Computed values

formula & symmetry & system & method & volume [Å³ per atom] & measured \\
\hline
ordered Hf0.25Ti0.75O2 & P2 & +2% [001] uniaxial strain & MACE-MPA-0 (machine-learned potential) & 11.1 & - \\
delafossite CoO2Pd & R-3m & at a pressure of 12 GPa & DFT (PBE) & 10.0 & - \\
TaNb2 & Fmmm & -2.4% biaxial strain in the (001) plane & PET-MAD-S 1.6 (machine-learned potential) & 18.0 & - \\
NaAgBi2O6 & R3 & at 2 GPa & MACE-MPA-0 (machine-learned potential) & 14.1 & - \\
ordered ZnTe0.25Se0.75 & P-43m & at a pressure of 2 GPa & Stillinger-Weber (force field) & 23.7 & - \\
Cu3Au-type Cu3Pt & - & - & EAM (force field) & 11.8 & - \\
CdMgO3Zn & Cm & at a pressure of 12 GPa & DFT (PBEsol) & 12.1 & - \\
hexagonal gallium(II) sulfide & - & - & DFT-LDA & 20.7 & volume 21.57 Å³/atom (diffraction) \\